Computed values

orthorhombic CaCl₂ (Pnnm, orthorhombic), -2% (100) biaxial strain by DFT (PBEsol) -> energy relative to the unstrained cell 2.896 meV/atom, mean in-plane stress, positive in tension -0.790 GPa
Sr2NbWO6 (P4/m), at 12 GPa by DFT (PBEsol) -> density of states within about 0.2 eV of the Fermi level 0.231 states/eV per atom
CoCu (P6̄m2, hexagonal) by DFT (PBE) -> density of states within about 0.2 eV of the Fermi level 0.976 states/eV per atom, mean Fermi velocity 3.214 10⁵ m/s, spin polarisation near the Fermi level -65.12 %, largest spin moment on one atom 1.654 μB
TiVCSi (R3m, rhombohedral) by MACE-MPA-0 (machine-learned potential) -> bulk modulus 168 GPa
LiH (Fm-3m), -1.2% biaxial strain in the (111) plane by DFT (PBE) -> volume 8.0 Å³ per atom [lab value: unstrained LiH (Fm-3m): volume 8.45 Å³/atom (diffraction)]
LiAlBr₄, 2D form by hybrid DFT (HSE06) -> calculated smallest direct gap 4.412 eV
NdLaSe₆, 2D form by hybrid DFT (HSE06) -> largest spin moment on one atom 3.005 μB
Ge₃SnO₄, 2D form by SCAN (remark: doubtful) -> electron affinity 2.59 eV
Nb₃Mo (Fm3̄m, cubic) by DFT (r2SCAN) -> lowest optical phonon at the zone centre (negative if imaginary) 189.8 cm⁻¹
FePtNi4 (P3m1), -1% biaxial strain in the (0001) plane by PET-OMat-S (machine-learned potential) -> volume 11.9 Å³ per atom
GaAl₄As₅ (R3m, rhombohedral) by DFT (PBEsol) -> mean electron mass 0.10 electron masses
Fe₄N (Pm3̄m, cubic) by DFT (PBEsol) -> largest spin moment on one atom 2.945 μB, Poisson's ratio (Hill average) 0.326, longitudinal speed of sound in a polycrystal 5.638 km/s, transverse speed of sound in a polycrystal 2.863 km/s, elastic Debye temperature 441.5 K [lab value: ordered moment 2 μB (for Fe, face-centre site next to N, approximate)]
ZrTi₂VSi₄ (Pmmm, orthorhombic) by DFT-LDA -> density of states within about 0.2 eV of the Fermi level 0.581 states/eV per atom
cubic PbTiO₃ by PBEsol+U+SOC -> calculated smallest direct gap 1.957 eV
Sn₃N₄ (I4̄3d, cubic) by PET-MAD-S 1.6 (machine-learned potential) -> bulk modulus 95 GPa [lab value: Sn3N4 (γ, spinel, Fd-3m): bulk modulus 149 GPa (equation of state)]
L12 Pt₃Al by DFT (PBE) -> elastic constant C44 110.6 GPa, Poisson's ratio (Hill average) 0.321, longitudinal speed of sound in a polycrystal 4.508 km/s, transverse speed of sound in a polycrystal 2.314 km/s, elastic Debye temperature 312.4 K